DFT results

| Crystal | Space group | System | expt. | Theory | Remark | Result |
|---|---|---|---|---|---|---|
| FePb4S2Te3 | I4mm | - | - | DFT-HSE06 | - | net magnetic moment 0.4 μB/atom |
| Cd3BeSSe3 | P3m1 | - | - | DFT-r2SCAN | - | lowest optical phonon at the zone centre (negative if imaginary) 24.26 cm⁻¹ |
| stannite Cu2CdGeSe4 | - | (001) biaxial strain, ε = +2% | - | DFT-PBEsol | - | energy relative to the unstrained cell 3.485 meV/atom |
| LaMoO4 | I41/a | - | - | DFT-PBEsol | - | largest spin moment on one atom 0.410 μB |
| Ba3RuO5 | Immm | - | - | DFT-r2SCAN | - | net magnetic moment 0.2 μB/atom |
| MgZn3Se2Te2 | Cmm2 | - | - | DFT-PBEsol | - | hole mass (harmonic mean over directions) 0.239 m_e; median energy of the optical transitions 4.779 eV |
| ZrTiSe3Te | Cm | under 3 GPa pressure | - | r²SCAN+rVV10 | doubtful: the average over energy may be far from the value at the Fermi level itself, and can even change the other way | density of states within about 0.2 eV of the Fermi level 0.183 states/eV per atom |
| PdCu2Li2 | R-3m | - | - | DFT-r2SCAN | - | computed band gap 0.0 eV |
| H8Co3P2O12 | P21/c | - | - | DFT-r2SCAN | - | formation energy -1.5 eV/atom |
| Y2Ga2Se | R-3m | +3% biaxial strain in the (0001) plane, other dimensions held | - | DFT-PBEsol | - | density of states within about 0.2 eV of the Fermi level 0.268 states/eV per atom; energy relative to the unstrained cell 24.09 meV/atom; mean in-plane stress, positive in tension 5.716 GPa |
| Hf3Zr2Se7Te3 | P3m1 | - | - | SCAN+rVV10 | - | formation energy -1.3 eV/atom |
| Ti6O | P-31m | (11-20) biaxial strain, ε = -2.4% | unstrained Ti6O (P-31m): volume = 15.43 Å³/atom (diffraction) | DFT-PBEsol | - | volume 14 Å³/atom |
| Mn2Ga2S5 | P-3m1 | without spin polarization | - | vdW-DF-C09 | doubtful: it includes the strain energy of another functional's geometry | energy relative to the ferromagnetic start 481.4 meV per Mn atom |
| Li3ScBi2 | P-3m1 | - | - | DFT-r2SCAN | - | volume 21 Å³/atom |
| Sc3TiSn2N2 | P3m1 | +1.6% biaxial strain in the (0001) plane, other dimensions held | - | SevenNet-l3i5 (machine-learned potential) | - | energy relative to the unstrained cell 7.332 meV/atom; mean in-plane stress, positive in tension 4.304 GPa |
| SnTe2 | P-3m1 | - | - | WC | - | density of states within about 0.2 eV of the Fermi level 0.533 states/eV per atom; mean Fermi velocity 9.613 10⁵ m/s |
| V2Ti3Hf2N7 | R3m | - | - | r²SCAN+rVV10 | - | density of states within about 0.4 eV of the Fermi level 0.490 states/eV per atom |
| Sr3AsClBr2 | P4/mmm | ε_biax = +1% in the (001) plane, all other strains zero | - | TASK | - | computed band gap 2.9 eV |
| Co2NiAl | P4/mmm | - | - | MACE-MPA-0 (machine-learned potential) | - | lowest optical phonon at the zone centre (negative if imaginary) 134.1 cm⁻¹ |
| HfZr2GeS8 | C222 | - | - | MACE-MPA-0 (machine-learned potential) | - | volume 24 Å³/atom |
| Ir5Co7 | P3m1 | - | - | DFT (LDA) | not the ground state; doubtful: it includes the strain energy of another functional's geometry | formation energy 0.1 eV/atom |
| Ti3Ni2In3 | P-62m | - | - | DFT-r2SCAN | - | volume 17 Å³/atom |
| Al3B4N6As | R3m | (0001) biaxial strain, ε = +0.8% | - | DFT-r2SCAN | - | density of states within about 0.4 eV of the Fermi level 0.049 states/eV per atom; energy relative to the unstrained cell 1.700 meV/atom; mean in-plane stress, positive in tension 4.151 GPa |
| Ti4CuRh | P4/mmm | - | - | DFT-r2SCAN | - | density 6.458 g/cm³; mean distance to the nearest neighbour 2.683 Å; lattice constant a 3.015 Å; lattice constant c 10.12 Å; mean distance from the Cu site to its 8 nearest neighbours 2.695 Å |